Calculated properties

At the HSE06 hybrid DFT level, herzenbergite (SnS) shows a theoretical Eg^dir of 1.48 eV. Measurements on it find a smallest direct gap of 1.29 eV (orthorhombic layered Pmcn, 300 K, polarised photoluminescence).
According to r2SCAN meta-GGA, Co3 Pd12 Sc1 Ti4 in R3m has a ρ_calc of 9.74 g/cm^3, an energy above the convex hull of competing phases of 50 meV atom⁻¹ and a density of states at the Fermi energy of 0.41 per eV per atom.
According to r2SCAN meta-GGA, La2 Ni1 Sr1 Te5 in Pnma has a formation energy from the elements of -1.41 eV per atom.
At the r2SCAN meta-GGA level, Ti3Nb2Mn6Sn in P-3m1 shows a shear modulus μ of 84 GPa and a modulus of elasticity in tension of 199 GPa.
At the r2SCAN meta-GGA level, PaMoO4 in I41md shows a bulk modulus of 177 GPa.
At the r2SCAN meta-GGA level, Ga1 Hf3 N5 in Imm2 shows a ρ_calc of 9.95 g/cm^3 and a cohesive energy per atom of 6.62 eV per atom.
At the r2SCAN meta-GGA level, a (1 1 -1) slab of Pt1 Si4 Zr4 in P21/c shows a workfunction of 3.49 eV.
At the r2SCAN meta-GGA level, Al1 O6 Ti3 in Cc shows a ρ_calc of 4.38 g/cm^3, an energy above the convex hull of competing phases of 51 meV atom⁻¹ and a cohesive energy per atom of 6.62 eV per atom.
According to HSE06 hybrid DFT, S2 Te1 in C2 has a theoretical Eg^dir of 2.23 eV.
At the r2SCAN meta-GGA level, Ge1 La1 Pt2 in P63/mmc shows a ρ_calc of 11.94 g/cm^3, an energy above the convex hull of competing phases of 133 meV atom⁻¹, a cohesive energy per atom of 5.75 eV per atom and a density of states at the Fermi energy of 0.45 per eV per atom.
According to r2SCAN meta-GGA, a (1 1 0) slab of K8 O9 Pb2 in P1 has a surface energy per unit area of 0.36 J m⁻².
At the r²SCAN+U level, Fe1 O1 in Pm-3m shows a magnetic moment of 0.00 μB per atom.
At the r2SCAN meta-GGA level, Ag1 Ga3 Y4 in P21/m shows a ρ_calc of 5.78 g/cm^3, an energy above the convex hull of competing phases of 34 meV atom⁻¹, a cohesive energy per atom of 4.10 eV per atom and a density of states at the Fermi energy of 0.64 per eV per atom.
According to r²SCAN+rVV10, Ga2 S5 Ti1 in P21/m (spin polarisation off) has a ρ_calc of 3.28 g/cm^3 and a cohesive energy per atom of 4.31 eV per atom.
At the r²SCAN+rVV10 level, Co1 Mg1 Sb6 in P-3m1 shows a magnetic moment of 0.00 μB per atom.
At the r²SCAN+rVV10 level, Co1 Mo3 P4 in Pnnm shows a maximum atomic magnetic moment μ_max of 1.52 Bohr magnetons, a magnetization of 0.00 T, a magnitude of the spin polarisation P at the Fermi energy of 0.00 % and a magnetic energy difference ΔE = E_other − EFM (lowest-energy other order) of -26 meV per magnetic atom.
According to r²SCAN+rVV10, Pt1 Te4 Ti2 in P21/m (remark: the magnetic order is undecided) has a maximum atomic magnetic moment μ_max of 1.20 Bohr magnetons, a magnetization of 0.13 T, a magnitude of the spin polarisation P at the Fermi energy of 53 % and a magnetic energy difference ΔE = E_other − EFM (lowest-energy other order) of 0.0 meV per magnetic atom.
According to r2SCAN meta-GGA, Sb2Si3S6 in P-1 has an electronic contribution to the dielectric constant from r2SCAN of 6.07.
According to r²SCAN+rVV10, S1 Tl2 in P63/mmc has a formation energy from the elements of -0.39 eV per atom. As measured, S1 Tl2 (anti-CdI2 type) has a formation enthalpy of -97 kJ/mol.
According to r²SCAN+rVV10, Ga1 O6 Sb1 Ti1 in P-31c has a magnetic moment of 0.00 μB per atom.
At the r2SCAN meta-GGA level, PdSi3 in R-3m shows a theoretical energy gap of 0.00 eV.
According to HSE06 hybrid DFT, Cs2Mg3Te4 in Ibam has a theoretical Eg^dir of 3.40 eV.
At the r2SCAN meta-GGA level, Ag17 Bi18 Cr1 Cs36 in P-1 (remark: the magnetic order is undecided) shows a maximum atomic magnetic moment μ_max of 4.15 Bohr magnetons, a magnetization of 0.02 T and a magnetic energy difference ΔE = E_other − EFM (lowest-energy other order) of 0.0 meV per magnetic atom.
At the r2SCAN meta-GGA level, Mn3 Pd1 in R-3m shows a maximum atomic magnetic moment μ_max of 4.06 Bohr magnetons, a magnetization of 0.72 T, a magnitude of the spin polarisation P at the Fermi energy of 24 % and a magnetic energy difference ΔE = E_other − EFM (lowest-energy other order) of -188 meV per magnetic atom.